Computed values

[r²SCAN] V5Ga4 in P63/mcm: shear elastic modulus = 89.4 GPa, modulus of elasticity = 208 GPa, Poisson ratio = 0.17, mass density = 6.88 g/cm³, bulk modulus −V(∂P/∂V) = 103 GPa, universal anisotropy index A^U = 0.14
[r2SCAN+U] rhombohedral FrNiAsO₄ in No. 148: me* (∥ ab) = 0.37 m_e, electron effective mass me* along the c direction = 0.41 m_e
[r2SCAN+rVV10] Li3Sb11S18 in P1, 121Sb Mössbauer spectrum: mean isomer shift δ with respect to InSb = -5.82 mm/s
[r²SCAN] Zr6CO2 in P-31m: cell volume per atom = 16.2 Å3/atom
[r²SCAN] Zn3FeCr8Se16 in R3m: Fe magnetic moment = -3.32 Bohr magnetons
[r²SCAN] ScTiRu2 in P4/mmm: cell volume per atom = 15.3 Å3/atom
[r²SCAN] LuCd3 in Cmcm: plasma frequency = 4.91 eV, √⟨v_F²⟩ = 7.44 ×10⁵ m/s, ρ0λ product = 16.2 ×10⁻¹⁶ Ω m², ħω_p,min = 3.78 eV, largest principal plasma frequency = 5.84 eV, resistivity × MFP along the best axis = 11.2 ×10⁻¹⁶ Ω m²
[r²SCAN] Zr3In in I4/mmm: cell volume per atom = 22.5 Å3/atom; vs experiment: Zr3In (Pm-3m): volume = 22.18 Å³/atom (diffraction)
[r2SCAN+U shifted to the HSE06 gap] rhombohedral CoTi₄(PO₄)₆ in No. 148: real part of the refractive index at 589 nm with the electric field perpendicular to c = 1.88, refractive index for 589 nm light polarised parallel to the c-axis = 1.87
[r²SCAN] tetragonal Y-Au-Ga compound YAu₂Ga₂ in No. 129: perceptual lightness L* = 79, a* (CIELAB colour) = 0.00, b* (CIELAB color) = 9, C* (CIELAB color) = 9
[r2SCAN shifted to the HSE06 gap] rhombohedral sodium platinum rhodium oxide (Na₃PtRh₃O₈) in No. 166: real part of the refractive index at 589 nm with the electric field perpendicular to c = 2.54, refractive index for 589 nm light polarised parallel to the c-axis = 2.10
[r²SCAN] monoclinic ordered Ba₀.₅Sr₂.₅Au₂ in No. 12: principal component of the electric field gradient at the barium site = 6.05 ×10²¹ V/m², quadrupole asymmetry parameter for barium = 0.07, Ba NQCC (absolute value) = 34.6 MHz, highest ν_NQR(Ba) = 17.3 MHz
[r²SCAN] tetragonal yttrium cobalt copper germanide (YCoCuGe₂) in No. 119: net magnetization = 0.32 μB/atom
[r²SCAN] ZnAl8 in I4/mmm: spectral extent of optical hyperbolicity = 0.00 eV, mean ε2 over 800–2500 nm (interband only, no Drude term) = 44
[r²SCAN] cubic Zr-Co-Pt-In compound ZrCoPtIn in No. 216: cell volume per atom = 17.1 Å3/atom
[HSE] cubic silver zinc fluoride (Ag₃Zn₄F₁₂) in No. 204: computed Eg = 0.00 eV
[r²SCAN] monoclinic calcium iridium oxide (CaIrO₄) in No. 4: B0 = 118 GPa
[r²SCAN] rhombohedral barium palladium boride (Ba₃Pd₇B₂) in No. 166: reflectivity at 450 nm = 45 %, reflectivity at 550 nm = 42 %, reflectivity at 633 nm = 45 %, reflectivity at 650 nm = 45 %
[r2SCAN+rVV10] tetragonal Sn₅PSe₄ in No. 139: formation energy = -0.33 eV/atom
[r²SCAN] KNa2AuO2 in Pnnm: Bader partial charge averaged over K sites = 0.80 e, Bader partial charge averaged over Na sites = 0.85 e, Bader partial charge averaged over Au sites = 0.06 e, Bader partial charge averaged over O sites = -1.28 e
[r²SCAN] cubic Y-Ni-Zn compound Y₁₂Ni₆Zn in No. 204: shear elastic modulus = 24.2 GPa, modulus of elasticity = 63.4 GPa, Poisson ratio = 0.31, mass density = 5.44 g/cm³, bulk modulus −V(∂P/∂V) = 55.9 GPa, universal anisotropy index A^U = 0.00
[r²SCAN] orthorhombic Y-Ni-Ga compound Y₃NiGa₂ in No. 62: NN Ni–Ga separation = 2.51 Å, NN Y–Ni separation = 2.88 Å
[r²SCAN] SrPd3Be2 in P6/mmm: imaginary part of the dielectric constant due to interband transitions at 0.5 eV = 39, imaginary part of the dielectric constant due to interband transitions at 0.75 eV = 12, imaginary part of the dielectric constant due to interband transitions at 1 eV = 19, imaginary part of the dielectric constant due to interband transitions at 1.25 eV = 17, imaginary part of the dielectric constant due to interband transitions at 1.5 eV = 22, imaginary part of the dielectric constant due to interband transitions at 2 eV = 18
[r²SCAN] Ca2ZnAl3 in Cm: mean ε2 over 800–2500 nm (interband only, no Drude term) = 25